Computed values

Task: estimate the TPSS result for tetragonal NiZnMg2 (P4/mmm, no. 123).
Answer: calculated energy gap 0.00 eV

Task: estimate the r2SCAN result for Cd2SnSiAs4 (I-42m).
Answer: calculated energy gap 0.00 eV

Task: estimate the HSE06 result for orthorhombic GaAlBaSe4 (Ama2, no. 40) (-3% uniaxial strain along [001]).
Answer: calculated energy gap 3.29 eV

Q: What does HSEsol give for tetragonal CuAu2 (I4/mcm, no. 140)?
A: The calculated energy gap is 0.00 eV.

Q: What does HSE06 give for B2 NiMn (Pm-3m) (+1.5% uniaxial strain along [001])?
A: The calculated energy gap is 0.00 eV.
When unstrained NiMn (L1_0, P4/mmm) is measured, the band gap is 0 eV (a metal, no gap).

Q: What does r²SCAN+SOC give for MoPt2-type Pt2V (Immm, no. 71) (-2.25% biaxial strain in the (010) plane)?
A: The calculated energy gap is 0.00 eV.

Task: estimate the PBE0@PBE result for tetragonal MgGeAs2 (magnesium germanium arsenide) (I-42d, no. 122) (on the lattice of MgSiAs2).
Answer: calculated energy gap 2.21 eV

Q: What does N12-SX give for zinc-blende GaAs (F-43m) (+6.75% shear strain between [001] and [110])?
A: The calculated energy gap is 1.05 eV.
Measurements on unstrained GaAs (cubic, F-43m) find a band gap of 1.4 eV (298 K).

Task: estimate the HSE06 result for trigonal Mo4Si2CN (P-3m1, no. 164).
Answer: calculated energy gap 0.00 eV

Task: estimate the HSE06 result for m-hafnium oxide (+3% uniaxial strain along [001], other dimensions held).
Answer: calculated energy gap 5.73 eV
Experiment gives unstrained HfO2 (P21/c) a band gap of 5.9 eV.

Q: What does HSE06 give for monoclinic ZnMg2N2 (C2/m, no. 12)?
A: The calculated energy gap is 1.72 eV.

Q: What does HSE12 give for hexagonal GaInO3 (P6_3/mmc, no. 194) (+1.5% shear strain between [0001] and [11-20])?
A: The calculated energy gap is 3.79 eV.
In the lab, unstrained GaInO3 (β-Ga2O3 type, C2/m) shows a band gap of 3.3 eV (approximate).

Task: estimate the r²SCAN0 result for 1T-hafnium diselenide (P-3m1, no. 164) (-2.4% biaxial strain in the (0001) plane).
Answer: calculated energy gap 1.68 eV
As measured, unstrained HfSe2 (P-3m1) has a band gap of 1.1 eV.

Task: estimate the LDA result for cubic NbMn (Pm-3m, no. 221).
Answer: calculated energy gap 0.00 eV

Task: estimate the OFR2 result for WC-type molybdenum phosphide (+1% biaxial strain in the (0001) plane).
Answer: calculated energy gap 0.00 eV
In experiments on unstrained MoP (P-6m2), the band gap is 0 eV (a metal, no gap).

Task: estimate the HSE06 result for monoclinic In2AlTi6N3 (C2/m, no. 12).
Answer: calculated energy gap 0.00 eV